1. Ba4Mo13O14N7 in R-3m: r2SCAN ΔH_f -1.72 eV atom⁻¹
2. CoFeO(PO4) in Pnma: r2SCAN+U volume 11.0 Å³/atom [measured: volume = 10.90 Å³/atom (diffraction)]
3. KAuTe2 in P4/mbm: HSE06 computed band gap E_g 1.28 eV
4. La2SnS5 in Pbam: r2SCAN ΔH_f -1.79 eV atom⁻¹
5. MnSnF4 in I41md: r2SCAN+U+rVV10 magnetization M 0.00 μB/atom
6. LiYSe2 in R-3m: HSE06 computed smallest valence-to-conduction band separation at the same k-point 3.66 eV
7. KAg2F4 in I4/mmm: r2SCAN+rVV10 ρ 4.81 g cm⁻³, atomisation energy per atom 3.28 eV atom⁻¹, DOS at E_F 0.18 per eV per atom
8. TiTaN3 in R3c: r2SCAN ΔH_f -1.34 eV atom⁻¹